Simulation summary

Compound, Symmetry, Case, experimental value, Method, Result
triclinic C2H7N3O2, "P-1, #2", -1.2% biaxial strain in the (010) plane, "C2H7N3O2 (P-1): a = 4.345, b = 6.295, c = 8.543 Å (single crystal, 293 K, single-crystal X-ray diffraction, on the paper's own axes)", HSE06+D3, a-axis length 4.213 angstrom; b 6.315 angstrom; lattice parameter c 8.387 angstrom; mass per unit volume 1.628 g/cm3; average nearest-neighbor distance 1.125 angstrom; shortest C nearest-neighbour distance 1.088 angstrom
tetragonal MoNi4Cu, "I422, #97", -, -, DFT (r2SCAN), reflectance R at λ = 589 nm 58.97 %; 589 nm refractive index 4.400; extinction coefficient at 589 nm 3.706; 193 nm refractive index 1.352; extinction coefficient at 193 nm 2.234
trigonal La2GeBr2, "P-3m1, #164", +1.12% shear strain between [1-100] and [11-20], -, LAK, m_h* (harmonic average over directions) 0.974 m_0
hexagonal RbKInSb, "P-6m2, #187", -, -, TASK, electronic DOS in a window of about ±0.2 eV centered on the Fermi energy 0.455 states/eV per atom